formula, space group, system, method, remark, result, expt.
PSF3, Pmn21, at 1.5 GPa, rVV10, without LO-TO splitting, highest-frequency Γ mode without LO–TO splitting 895 cm⁻¹, -
Sr2CuInO3S, "P4/nmm, no. 129", -, HISS+SOC, -, atomic volume 16 Å3/atom, -
LuGeNO2, Imma, on the lattice of LaGeNO2, BEEF-vdW, -, calculated band gap 0.5 eV, -
Cr3WSb8, "P422, no. 89", "(110) biaxial strain, ε = -2.4%", optB88-vdW, -, net magnetic moment μ 0.7 μ_B/atom, -
KTlS, P3m1, -, RPA@r²SCAN, -, heat of formation -0.9 eV per atom, -
α-Sn, "Fd-3m, no. 227", "ε_[001] = -0.8%, uniaxial", TM, -, atomic volume 34 Å3/atom, unstrained Sn (Fd-3m): volume 34.19 Å³/atom (diffraction)
Zr5Sn, "Cmmm, no. 65", -, r²SCAN, -, heat of formation -0.3 eV per atom, -
MnCo4Al2In, "Pmmm, no. 47", -, LDA+SOC, -, net magnetic moment μ 0.5 μ_B/atom, -